DFT results

D022 niobium trialuminide, -2.4% biaxial strain parallel to (110) by PBEsol+DMFT -> calculated band gap 0.00 eV; vs experiment: unstrained NbAl3 (phase not stated): band gap = 0 eV (metallic, no gap)
vanadium phosphide (I41md, tetragonal) by DFT (r2SCAN) (remark: without LO-TO splitting) -> top zone-centre optical mode 408 1/cm
AlZr3 (Pmmn, orthorhombic) by HSEsol -> N(E) within ~0.2 eV of E_F 0.599 states/eV per atom
NiSiTi (Pnma, orthorhombic), constrained to the TiPtSi lattice by DFT (LDA) -> N(E) within ~0.4 eV of E_F 0.641 states/eV per atom
Sc2S2Te (Immm), +1.5% biaxial strain in the (100) plane by PBEsol on HSE06 bands+SOC -> electron mobility averaged over all directions at room temperature 49.94 cm²/Vs, 300 K electron mobility averaged within the strain plane 55.53 cm²/Vs, cross-plane electron mobility (normal to the strained plane, 300 K) 38.76 cm²/Vs, direction-averaged hole drift mobility at room temperature 132.7 cm²/Vs, mean in-plane hole mobility at room temperature (plane of strain) 74.74 cm²/Vs, hole mobility μ_⊥ at room temperature (perpendicular to the strain plane) 248.6 cm²/Vs
CrIr5 (Cmmm, orthorhombic) by r²SCAN+SOC -> N(E) within ~0.2 eV of E_F 0.745 states/eV per atom, maximum spin magnetic moment on a single atom 2.406 μ_B, maximum absolute site-resolved orbital moment m_orb 0.077 μ_B
Cd2SiO4 (I4/mmm) by DFT (r2SCAN) (remark: without LO-TO splitting) -> top zone-centre optical mode 795 1/cm
AlAsIn2Sb2 (I-4m2, tetragonal), +4.5% biaxial strain parallel to (001) by DFT (r2SCAN) -> unit-cell edge length a 4.642 angstrom, c lattice constant 17.94 angstrom, theoretical density 4.940 g/cm^3, mean NN distance 2.722 angstrom, minimum distance from As to its nearest neighbors 2.718 angstrom, maximum distance from As to its first-shell neighbors 2.718 angstrom
BrH4ILi2O2 (Pmm2, orthorhombic) by r²SCAN+D3(BJ) -> electron effective mass 0.38 m_e
Cs2F6HgNa (Fm-3m, cubic), at a pressure of 4 GPa by DFT (LDA) (remark: doubtful: the average over energy may be far from the value at the Fermi level itself, and can even change the other way) -> N(E) within ~0.2 eV of E_F 0.815 states/eV per atom
TaTi (P4/mmm, tetragonal) by MACE-MPA-0 (machine-learned potential) (remark: doubtful: it relaxed to a cell whose proportions differ from the given one's by over 8%) -> average volume per atom 17.4 Å^3/atom
Al2As3In5P4 (R3m, rhombohedral) by DFT (r2SCAN) -> lowest Γ-point phonon frequency excluding acoustic modes (imaginary reported as negative) 30.39 1/cm
hexagonal zirconium monoxide, uniaxial strain ∥ [1-100]: -0.8% by LAK -> average volume per atom 13.3 Å^3/atom; vs experiment: unstrained ZrO (Fm-3m): volume = 12.33 Å³/atom (diffraction)
PdPtTe2 (C2/m, monoclinic) by optB88-vdW -> N(E) within ~0.4 eV of E_F 0.565 states/eV per atom, Γ-point frequency of the computational cell's topmost phonon branch 154.6 1/cm
N2VZr (Pmma, orthorhombic) by SevenNet-0 (machine-learned potential) -> bulk modulus K 324 GPa
YCuSnS3 (Ama2) by DFT (r2SCAN) -> electron effective mass 0.88 m_e
stannite-type Cu2HgSnTe4, +1.5% biaxial strain parallel to (001) by DFT (PBEsol) -> calculated band gap 0.00 eV
ordered Sc0.25Ga0.25Al0.5N (Cmmm, orthorhombic) by DFT (LDA) -> hole eff. mass (directional harmonic avg.) 0.587 m_e
rubidium dibromoiodide (R-3m, rhombohedral), constrained to the KIBr2 lattice by DFT (PBEsol) -> lowest Γ-point phonon frequency excluding acoustic modes (imaginary reported as negative) 59.43 1/cm, direction-averaged optical dielectric constant 3.060, directionally averaged long-wavelength refractive index 1.749, extraordinary minus ordinary refractive index 0.645
MgO4Sr3 (Cmmm, orthorhombic) by DFT (r2SCAN) -> Γ-point frequency of the computational cell's topmost phonon branch 506.3 1/cm
NaIrS2 (R-3m) by DFT (r2SCAN) -> calculated minimum direct band gap 1.453 eV
ordered In0.5Al0.5P0.75Sb0.25 (Pmm2, orthorhombic) by PET-OMat-S+D3(BJ) (machine-learned potential) -> lowest Γ-point phonon frequency excluding acoustic modes (imaginary reported as negative) 43.61 1/cm, directionally averaged lattice thermal conductivity κ_L at room temperature 11.62 W m-1 K-1, average lattice thermal conductivity of the isotopically pure crystal at room temperature 11.67 W m-1 K-1
AgCoSe2 (I-42d, tetragonal) by DFT (r2SCAN) -> theoretical density 5.892 g/cm^3, mean NN distance 2.396 angstrom, unit-cell edge length a 5.841 angstrom, c lattice constant 10.73 angstrom, average nearest-neighbor distance at the 4-coordinate Co site 2.320 angstrom
Ag2MgSe4Ti (I-4, tetragonal) by DFT (PBEsol) (remark: doubtful) -> electron effective mass 0.97 m_e